hexagonal Y2Pt2Te (P-6m2), in the Y2Ni2Te lattice / r²SCAN / density of electronic states g(E) within roughly 0.2 eV on either side of the Fermi level 0.443 states/eV per atom / intraband plasma frequency ωp (E ∥ ab) 1.806 eV / ωp ∥ c 0.846 eV / bulk resistivity × MFP, directional mean 69.70 10⁻¹⁶ Ω m² / resistivity–mean free path product in the basal plane 54.26 10⁻¹⁶ Ω m² / ρλ figure of merit for c-axis transport 161.8 10⁻¹⁶ Ω m²
La2Ge2S (R-3m) / GGA-PBEsol / density of electronic states g(E) within roughly 0.2 eV on either side of the Fermi level 0.360 states/eV per atom
MAX-phase Mn2GaC / LDA / density of electronic states g(E) within roughly 0.2 eV on either side of the Fermi level 0.726 states/eV per atom / spin polarization ratio near the Fermi energy -6.99 % / maximum local spin moment 1.392 μB; vs expt.: Mn2GaC (P63/mmc): ordered moment 1.51 μB (film, 150 nm, for Mn, 300 K, neutron diffraction)
orthorhombic SrPdPt2O6 (Cmmm) / optB88-vdW / density of electronic states g(E) within roughly 0.2 eV on either side of the Fermi level 0.166 states/eV per atom